1. BiAl2Se in R-3m: PET-MAD-S 1.6 (machine-learned potential) E_f -0.11 eV atom⁻¹
2. Ga3RuMg3Ge2 in P-62m: r²SCAN E_f -0.21 eV atom⁻¹
3. Sc2RuCo3 in R-3m: LDA (remark: doubtful: it includes the strain energy of another functional's geometry) E_f -0.35 eV atom⁻¹
4. BiZnCl in Cmcm: PBEsol (remark: doubtful: it includes the strain energy of another functional's geometry) E_f -0.42 eV atom⁻¹
5. Al3AgCu2S6 in C2: r²SCAN E_f -0.94 eV atom⁻¹
6. Fr2Li3I2Br3 in C2/m: PET-MAD-S 1.6+D3(BJ) (machine-learned potential) E_f -1.86 eV atom⁻¹
7. InLa2MgN in P4/mmm: HSE06 E_f -0.81 eV atom⁻¹
8. AlBaSr2 in P4mm: r²SCAN E_f -0.07 eV atom⁻¹
9. SnCaO2 in Pmmn: BEEF-vdW E_f -2.14 eV atom⁻¹
10. BaInAl2Ge in Imm2: optB88-vdW (remark: doubtful: it includes the strain energy of another functional's geometry) E_f -0.38 eV atom⁻¹
11. SnGeSi6 in Cm: optB86b-vdW E_f 0.09 eV atom⁻¹
12. SnZnNa2Cl6 in R3: r²SCAN E_f -1.54 eV atom⁻¹
13. Co4NbTaB4 in Cmmm: PBEsol E_f -0.62 eV atom⁻¹
14. PbZnLiNaSe4 in Pc: r2SCAN+rVV10+SOC E_f -0.76 eV atom⁻¹
15. Al2SrSb2 in R-3m: PET-OMat-S (machine-learned potential) E_f -0.43 eV atom⁻¹
16. Zr4BN3 in Pm-3m: MACE-MPA-0 (machine-learned potential) E_f -1.50 eV atom⁻¹
17. VZrTi2Ge2 in P-4m2: RPA@r2SCAN E_f -0.51 eV atom⁻¹
18. Mn3Cd5Se4Te4 in R3m: r²SCAN (remark: not the ground state) E_f -0.67 eV atom⁻¹
19. PdRu3Y4 in P4/mmm: r2SCAN+SOC E_f -0.50 eV atom⁻¹
20. Zr2TiGa in P4/mmm: SevenNet-l3i5 (machine-learned potential) E_f -0.32 eV atom⁻¹
21. Pt3GeSi2 in Cm: vdW-DF3-opt2 (remark: doubtful: it includes the strain energy of another functional's geometry) E_f -0.36 eV atom⁻¹
22. LaCd4Ba in F-43m: LAK E_f -0.31 eV atom⁻¹
23. In2BC2 in I4/mmm: PET-OMat-S (machine-learned potential) E_f 0.78 eV atom⁻¹
24. Cu2CdGeSe3Te in Cm: PET-OMat-S (machine-learned potential) E_f -0.29 eV atom⁻¹
25. LaRh2PtB in P4/mmm: HSE06 (remark: doubtful: it includes the strain energy of another functional's geometry) E_f -0.95 eV atom⁻¹
26. Bi2MgTe4 in R-3m: PET-MAD-S 1.6+D3(BJ) (machine-learned potential) E_f -0.50 eV atom⁻¹
27. CaMg2P2O8 in P-3: RPA@r2SCAN E_f -2.94 eV atom⁻¹
28. TlLaSe2 in P63/mmc: SCAN E_f -1.61 eV atom⁻¹
29. L12 YPd3 in Pm-3m: r²SCAN E_f -0.90 eV atom⁻¹; vs measured: formation enthalpy = -316 kJ/mol (direct synthesis calorimetry)
30. Mo2CGe in R3m: LDA (remark: doubtful: it includes the strain energy of another functional's geometry) E_f -0.12 eV atom⁻¹
31. Zn7MgS8 in P3m1: r²SCAN E_f -1.07 eV atom⁻¹
32. Rb2CsSbF6 in R3: PBEsol E_f -2.61 eV atom⁻¹